Simulation summary

DFT-LDA predicts that Mn₃Ge in #221 has an average volume per atom of 11 Å^3/atom.
WC predicts that Li2CuCl3 in P-3m1 (at 6 GPa) has an average volume per atom of 15 Å^3/atom.
optB88-vdW gives ordered Hg₀.₂₅Mg₀.₇₅S₀.₇₅Se₀.₂₅ in #156 an average volume per atom of 25 Å^3/atom.
GGA-PBE predicts that TaNbP2 in P-6m2 has an average volume per atom of 16 Å^3/atom.
PBE+D3(BJ) predicts that ordered Hf₀.₅Zr₀.₅SnS₄ in #6 (biaxially strained by +1% in the (001) plane) has an average volume per atom of 23 Å^3/atom.
GGA-PBEsol gives Pb2STe in C2/m (-1.5% uniaxial strain along [001]) an average volume per atom of 29 Å^3/atom.
PET-OMat-S (machine-learned potential) gives ordered In₀.₅Al₀.₅P₀.₅Sb₀.₅ in #156 (biaxially strained by +2% in the (101̄0) plane) an average volume per atom of 29 Å^3/atom.
SCAN gives rocksalt hafnium mononitride in #225 (P = 6 GPa) an average volume per atom of 11 Å^3/atom. Experiment gives HfN (Fm-3m) at ambient pressure a volume of 11.53 Å³/atom (diffraction).
GGA-PBEsol predicts that LuIn₂Ga in #123 (+0.8% strain applied along the [100] axis) has an average volume per atom of 21 Å^3/atom.
GGA-PBEsol gives Cu₃TaSe₂S₂ in #35 an average volume per atom of 21 Å^3/atom.
rigid-ion Morse (force field) predicts that dicopper oxide in #224 (biaxially strained by +0.8% in the (001) plane) has an average volume per atom of 13 Å^3/atom. Experimentally, unstrained Cu2O (Pn-3m) has a volume of 12.97 Å³/atom (diffraction).
DFT-LDA predicts that Ta₃Ni₃GeSi₂ in #189 (P = 12 GPa) has an average volume per atom of 13 Å^3/atom.
r2SCAN meta-GGA predicts that Pb3C2Ge in P3m1 (at 6 GPa) has an average volume per atom of 21 Å^3/atom.
r2SCAN meta-GGA gives In₂GaSb₃ in #44 an average volume per atom of 33 Å^3/atom.
GGA-PBEsol gives MnP-type palladium monosilicide in #62 (P = 1.5 GPa) an average volume per atom of 14 Å^3/atom. In experiments on PdSi (Pnma) at ambient pressure, the volume is 14.51 Å³/atom (diffraction).
r2SCAN meta-GGA gives SrSbP in #129 (biaxially strained by +1.6% in the (001) plane) an average volume per atom of 30 Å^3/atom.